Simulation summary

crystal; space group; system; method; remark; theoretical energy gap [eV]; experimental value
Br2FTl3; Immm, no. 71; -; r2SCAN meta-GGA; -; 2.1; -
Cl4SeTe3Zr2; Cm, no. 8; -; HSE06 hybrid DFT; doubtful: two programs disagree under PBEsol; 1.7; -
Ti6N; P-31m; +1.5% biaxial strain in the (0001) plane, other dimensions held; WC; -; 0.0; -
2H-S2Sn; -; sheared by +0.75% between the [0001] and [11-20] axes; LMBJ; -; 2.4; S2Sn (P-3m1): band gap 2.1 eV (n-type)
CuSSe2SnY; Cc, no. 9; +1.2% (100) biaxial strain; GW (G0W0 from r2SCAN); -; 1.8; -
Hf3TaO; Pm-3m; -; r2SCAN meta-GGA; -; 0.0; -
BBaO3PSr2; P6_3mc, no. 186; -; GW (G0W0 from HSE06); -; 3.8; -
chalcopyrite P2SnZn; -; -; HSE06 hybrid DFT; -; 1.7; band gap 1.66 eV (298 K, direct)
CrGe4V3Zr4; C2/m, no. 12; at 15 GPa; HSE06 hybrid DFT; -; 0.0; -
As2BeMgP2PbSn; P1, no. 1; -; DFT-LDA; doubtful: the gap is so narrow that the bands may be crossed or inverted; 0.1; -
ordered BeS0.5Se0.5; I-42d, no. 122; at 8 GPa; mBJ+SOC; -; 3.6; -
Ba3SrCd2S6; Cm; -; HSE06 hybrid DFT; -; 3.1; -
Ga2S3; Imm2, no. 44; +1% (001) biaxial strain, out-of-plane dimension fixed; DFT-LDA; -; 1.2; unstrained Ga2S3 (Cc): band gap 3.2 eV
Ag2HgI4; P-42m, no. 111; -; GFN1-xTB (tight binding); -; 3.2; Ag2HgI4 (I-4): band gap 2.45 eV (nanostructure, diffuse reflectance)
HfCoNiSi3; R3m; -; HSE06 hybrid DFT; -; 0.0; -
MnSiY; P4/nmm, no. 129; -; HSEsol; -; 0.0; -
CoNi2Sc3; P4/mmm, no. 123; -; HISS; -; 0.0; -
Cl6CsInK2; R3, no. 146; -; B3PW91; -; 5.5; -
S5SeSn2Zr; P3m1, no. 156; -; rVV10; -; 0.5; -
Ti4InSnC2; P-6m2; -; AM05; -; 0.0; -
Ce2N2S; P-3m1, no. 164; in the unit cell of Ce2N2Se; HSE06 hybrid DFT; -; 2.0; -
AlAsB3N3; R3m, no. 160; -; optB88-vdW; -; 0.0; -
SrHfO3; Imma; on the lattice of SrPtO3; r2SCAN+D3(BJ)-ATM; -; 4.6; unstrained SrHfO3 (cubic perovskite, Pm-3m): band gap 6.1 eV
F3P; Ama2, no. 40; at 0.5 GPa; HSE06+D3(BJ); -; 7.2; -